Simulation summary

When Al3Sb2As (space group P3m1, No. 156) is calculated with SevenNet-0 (machine-learned potential), the cell volume per atom is 27.8 A^3/atom.
We ran PBE+D3 on MgZn2O3 (space group P63mc) (+3% biaxial strain in the (10-10) plane, other dimensions held) and found that its computed minimum direct band gap is 1.283 eV. Experimentally, MgZn2O3 (alloy, P63mc) has a band gap of 3.99 eV (film, optical transmission).
When CsCl-type RuSi (space group Pm-3m, No. 221) (+2.4% shear strain between [001] and [110]) is calculated with PET-OMat-S (machine-learned potential), the lowest ω_opt(Γ) (< 0 if imaginary) is 200.4 cm^-1.
We ran DFT-PBE on rhombohedral BiFeO3 and found that its computed minimum direct band gap is 1.095 eV.
We ran PET-MAD-S 1.6 (machine-learned potential) on Hf2Nb3N5 (space group R-3m) (remark: without LO-TO splitting) and found that its highest phonon wavenumber at q = 0 (without LO–TO splitting) is 555 cm^-1.
When Mg3Zn4S2Se5 (space group R3m, No. 160) (+3.38% shear strain between [1-100] and [0001]) is calculated with DFT-PBE, the electron effective mass m* is 0.15 m₀.
We ran PET-OMat-S (machine-learned potential) on Pb7S4Se3 (space group R3m, No. 160) and found that its bulk modulus B0 is 47 GPa.
We ran MACE-MPA-0 (machine-learned potential) on Li6CaCl8 (space group Fm-3m, No. 225) and found that its lowest ω_opt(Γ) (< 0 if imaginary) is 79.13 cm^-1.